Calculated properties

| Compound | Space group | Case | Method | Result | experiment |
|---|---|---|---|---|---|
| Sb4GaAs5 | I-4, no. 82 | - | r²SCAN | volumetric mass density 5.554 g/cm³; average nearest-neighbor distance ⟨d_NN⟩ 2.584 Å; lattice parameter along the a axis 8.641 Å; c-axis lattice parameter 7.459 Å; ⟨d⟩ from the Sb site to its 4 NNs 2.867 Å | - |
| Sn2Sb2Te3S2 | Cm, no. 8 | -4.5% biaxial strain in the (100) plane, other dimensions held | LDA | theoretical bandgap energy 0.00 eV | - |
| ordered Co2Ge0.5Si0.5 | P4/mmm, no. 123 | on the lattice of Pt4GeSi | PBEsol+SOC | DOS within ~0.2 eV of E_F 1.960 states/eV per atom; maximum spin magnetic moment on a single atom 0.899 μ_B; maximum absolute local orbital moment 0.080 μ_B | - |
| Sc3TeS2 | P-3m1, no. 164 | -1.5% biaxial strain in the (0001) plane | rev-vdW-DF2 | DOS within ~0.4 eV of E_F 0.585 states/eV per atom; elastic strain energy 3.819 meV atom⁻¹; average of the two in-plane principal stresses (tension taken as positive) -1.844 GPa | - |
| Co2Au10InSn3 | Cm | spins alternating (110) planes | HSE06 | DOS within ~0.4 eV of E_F 0.245 states/eV per atom; maximum spin magnetic moment on a single atom 2.005 μ_B; E − E(FM start) 5.04 meV per Co atom | - |
| WInCl6 | F-43m, no. 216 | - | r²SCAN | volumetric mass density 3.649 g/cm³; average nearest-neighbor distance ⟨d_NN⟩ 2.468 Å; lattice parameter along the a axis 9.763 Å; ⟨d⟩ from the In site to its 12 NNs 3.454 Å | - |
| BaSrPbF6 | Imm2, no. 44 | +1% uniaxial strain along [100] | HSE06 | lattice parameter along the a axis 4.285 Å; b-axis lattice constant 5.977 Å; c-axis lattice parameter 12.64 Å; volumetric mass density 5.605 g/cm³; average nearest-neighbor distance ⟨d_NN⟩ 2.540 Å; smallest first-neighbour distance of strontium 2.519 Å | - |
| BaLaFe4O7 | I-4, no. 82 | - | PBEsol | volume per atom 14.1 Å^3/atom | - |
| rock-salt InAs | Fm-3m, no. 225 | at 1 GPa | r²SCAN | C44 22.61 GPa; ν (Hill average) 0.307; isotropic aggregate V_P 4.199 km/s; polycrystalline transverse sound velocity 2.216 km/s; Θ_D (elastic) 260.6 K | InAs (F-43m) at ambient pressure: Poisson's ratio = 0.282 (isotropic average of measured elastic constants), longitudinal speed of sound = 4.28 km/s, transverse speed of sound = 2.35 km/s; InAs (zincblende, F-43m) at ambient pressure: Debye temperature = 251 K (calorimetric, low-temperature limit) |
| anticotunnite Mg2Ge | - | - | AM05 | DOS within ~0.4 eV of E_F 0.223 states/eV per atom | - |
| PtAg3Cu4 | Pmm2, no. 25 | +1.5% biaxial strain in the (010) plane | PBEsol | volume per atom 14.0 Å^3/atom | - |
| Tl3AsSe3 | R3m, no. 160 | +0.75% uniaxial strain along [1-100] | HSE06@PBE | theoretical direct gap E_g,dir 0.745 eV | unstrained Tl3AsSe3 (R3m): band gap = 1.3 eV |